compound & symmetry & theory & result & experimental value \\
\hline
Cs$_2$KYI$_6$ & Fm$\bar{3}$m & HSE06 & calculated minimum vertical gap between the valence and conduction bands 4.33 eV & - \\
sapphire (aluminum(III) oxide) & - & HSE06 & calculated minimum vertical gap between the valence and conduction bands 8.14 eV & band gap 8.8 eV (α, 300 K) \\
TlAgSe & Pnma & HSE06 & calculated minimum vertical gap between the valence and conduction bands 1.18 eV & - \\
P$_2$TeO$_7$ & P1 & HSE06 & calculated minimum vertical gap between the valence and conduction bands 5.03 eV & - \\
ScBN$_2$ & R$\bar{3}$m & HSE06 & calculated minimum vertical gap between the valence and conduction bands 4.26 eV & - \\
lead chloroiodide (PbICl) & Pnma & HSEsol & calculated minimum vertical gap between the valence and conduction bands 3.51 eV; mass density 6.74 g cm⁻³; energy relative to competing phases 5 meV/atom & - \\
ordered K$_{0.5}$Li$_{0.5}$F & P4/nmm & r2SCAN0 & calculated minimum vertical gap between the valence and conduction bands 10.48 eV; mass density 2.71 g cm⁻³; energy relative to competing phases 7 meV/atom & - \\
TeO2 & P42/ncm & HSE06 & calculated minimum vertical gap between the valence and conduction bands 4.13 eV & TeO2 (alpha-TeO2 (paratellurite), P41212): smallest direct gap 3.79 eV (powder, diffuse reflectance spectroscopy) \\
thallium(I) orthovanadate (Tl$_3$VO$_4$) & Imm2 & HSE06 & calculated minimum vertical gap between the valence and conduction bands 3.58 eV & - \\
BiCdO$_2$Cl & P2$_1$/m & HSE06 & calculated minimum vertical gap between the valence and conduction bands 4.29 eV; calculated SOC-corrected band gap 3.87 eV; mass density 6.60 g cm⁻³; energy relative to competing phases -49 meV/atom & - \\
CaLaScO4 & C2/m & GGA-PBE & calculated minimum vertical gap between the valence and conduction bands 3.91 eV & - \\
Ba3Y2Th3O12 & P-3m1 & HSE06 & calculated minimum vertical gap between the valence and conduction bands 3.86 eV & - \\
barium tungsten oxide (BaWO$_4$) & I4$_1$/amd & r²SCAN & calculated minimum vertical gap between the valence and conduction bands 5.05 eV & - \\
Cs$_2$MnBr$_5$ & I4mm & r2SCAN+U+rVV10 & calculated minimum vertical gap between the valence and conduction bands 0.80 eV & - \\
CsBa$_2$Cr$_2$F$_9$ & C2 & r2SCAN+U & calculated minimum vertical gap between the valence and conduction bands 1.92 eV & - \\
Ba$_2$SrV$_2$O$_8$ & R3m & r²SCAN & calculated minimum vertical gap between the valence and conduction bands 4.30 eV & - \\
LiSrI$_3$ & P3m1 & HSE06 & calculated minimum vertical gap between the valence and conduction bands 4.51 eV & - \\
NaTl$_2$YF$_6$ & Fm$\bar{3}$m & HSE06 & calculated minimum vertical gap between the valence and conduction bands 5.77 eV & - \\
half-Heusler lithium zinc nitride & - & HSE06 & calculated minimum vertical gap between the valence and conduction bands 1.89 eV; mass density 4.97 g cm⁻³; energy relative to competing phases -117 meV/atom & band gap 1.91 eV (at an unstated temperature), density 4.61 g/cm³ (antifluorite type) \\
MgZnTiO4 & P4322 & r²SCAN & calculated minimum vertical gap between the valence and conduction bands 3.22 eV & - \\
Ca2AlCl7 & C2 & HSE06 & calculated minimum vertical gap between the valence and conduction bands 6.37 eV & - \\
RuGe4P4 & P1 & HSE06 & calculated minimum vertical gap between the valence and conduction bands 2.00 eV & - \\
ordered Cs$_{0.5}$Rb$_{0.5}$H & P4/mmm & HSE06 & calculated minimum vertical gap between the valence and conduction bands 3.05 eV & - \\
SrCaIrH5 & P4/nmm & HSE06 & calculated minimum vertical gap between the valence and conduction bands 1.32 eV & - \\
CuScTe2 & C2/m & HSE06 & calculated minimum vertical gap between the valence and conduction bands 0.94 eV & - \\
K$_2$CaMgP$_2$ & Ibam & HSEsol & calculated minimum vertical gap between the valence and conduction bands 2.55 eV; mass density 2.06 g cm⁻³; energy relative to competing phases 13 meV/atom & - \\
ThTi2O6 & C2/m & HSE06 & calculated minimum vertical gap between the valence and conduction bands 4.94 eV & - \\
Ni$_2$VO$_4$ & P2/m & HSE06 & calculated minimum vertical gap between the valence and conduction bands 2.16 eV & - \\
LaBiOSe$_2$ & P4/nmm & HSE06+D3 & calculated minimum vertical gap between the valence and conduction bands 0.92 eV; mass density 7.26 g cm⁻³; energy relative to competing phases 3 meV/atom & - \\
BiAu$_3$S$_3$ & P6$_3$ & HSE06 & calculated minimum vertical gap between the valence and conduction bands 1.74 eV & - \\
ZnHfO3 & R-3 & HSE06 & calculated minimum vertical gap between the valence and conduction bands 5.93 eV; mass density 8.34 g cm⁻³; energy relative to competing phases 117 meV/atom & - \\
GdYF$_6$ & P$\bar{3}$ & r²SCAN & calculated minimum vertical gap between the valence and conduction bands 6.69 eV & - \\